Calculated properties

crystal; space group; case; method; remark; result; measured
hexagonal YBiSc2O6; P-6m2; 2/2 SL; PBE; -; hole conductivity effective mass (directional harmonic mean) 1.750 m_0; -
orthorhombic InBr; Cmcm; -; PBEsol; -; "hole conductivity effective mass (directional harmonic mean) 0.236 m_0; maximum zone-centre vibrational frequency of the computational cell 100.0 1/cm"; -
monoclinic Na4SiGeO6; Cm; 1/1 SL; LDA; -; hole conductivity effective mass (directional harmonic mean) 3.402 m_0; -
NaLiSe2; P63/mmc; -; PBEsol; -; hole conductivity effective mass (directional harmonic mean) 0.649 m_0; -
trigonal Cs2PtC2; P-3m1; -; PBE; doubtful; hole conductivity effective mass (directional harmonic mean) 0.382 m_0; -
monoclinic RbAgY2F8; P2_1/m; 2/2 SL; LDA; doubtful; hole conductivity effective mass (directional harmonic mean) 7.135 m_0; -
monoclinic Ga4SbPAs2; Pc; 2/2 SL; PBEsol; doubtful: the gap is so narrow that the bands may be inverted; hole conductivity effective mass (directional harmonic mean) 0.066 m_0; -
2H-WSe2; -; -; PBE+D3(BJ); -; "hole conductivity effective mass (directional harmonic mean) 0.832 m_0; maximum zone-centre vibrational frequency of the computational cell 305.5 1/cm"; WSe2 (monolayer, P63/mmc): hole mass 0.45 m_e (monolayer, temperature dependence of Shubnikov-de Haas oscillation amplitude)
BaSrCuO2Br; R-3m; 2 + 2 superlattice; LDA; doubtful; hole conductivity effective mass (directional harmonic mean) 7.949 m_0; -
Sc2AlGaN4; P4/mmm; 1 + 1 superlattice; vdW-DF-cx; doubtful: the gap is so narrow that the bands may be inverted; hole conductivity effective mass (directional harmonic mean) 0.258 m_0; -
trigonal Pb2SiGeC4; P3m1; 1/1 SL; PBE; -; hole conductivity effective mass (directional harmonic mean) 0.155 m_0; -
Al3PAs2; Imm2; -; PBE+D3(BJ); -; hole conductivity effective mass (directional harmonic mean) 0.279 m_0; -
rock-salt AgCl; -; -; r²SCAN+D3(BJ); -; hole conductivity effective mass (directional harmonic mean) 0.687 m_0; -
hexagonal ordered Rb0.5Li0.5Se; P6_3/mmc; -; PBEsol; doubtful; hole conductivity effective mass (directional harmonic mean) 0.913 m_0; -
HfZrGeSiO8; I-4; 1 + 1 superlattice; PBEsol; doubtful; hole conductivity effective mass (directional harmonic mean) 1.489 m_0; -
hexagonal WSeS; P-6m2; 2/2 SL; PBEsol; -; hole conductivity effective mass (directional harmonic mean) 0.707 m_0; -
h-ScN; P63/mmc; -; PBEsol; -; hole conductivity effective mass (directional harmonic mean) 0.334 m_0; -
rhombohedral AgYF4; R-3m; -; PBEsol; -; hole conductivity effective mass (directional harmonic mean) 3.637 m_0; -
monoclinic Al2Ga2P2AsSb; C2; 1/1 SL; RPBE+D3; -; hole conductivity effective mass (directional harmonic mean) 0.247 m_0; -
defect chalcopyrite CdGa2S4; I-4; -; PBEsol; -; hole conductivity effective mass (directional harmonic mean) 0.487 m_0; hole mass 0.59 m_e (single crystal, 10 K, analysis of measured exciton spectra)
tetragonal BaPbHf2O6; P4/mmm; -; r2SCAN; doubtful; hole conductivity effective mass (directional harmonic mean) 1.545 m_0; -
monoclinic Be4IBr6Cl; Pm; 1/1 SL; rev-vdW-DF2; doubtful; hole conductivity effective mass (directional harmonic mean) 3.282 m_0; -
YScO3; P-3m1; 2 + 2 superlattice; PBEsol; -; hole conductivity effective mass (directional harmonic mean) 1.110 m_0; -
zinc-blende AlAs; -; -; PBE; -; hole conductivity effective mass (directional harmonic mean) 0.226 m_0; -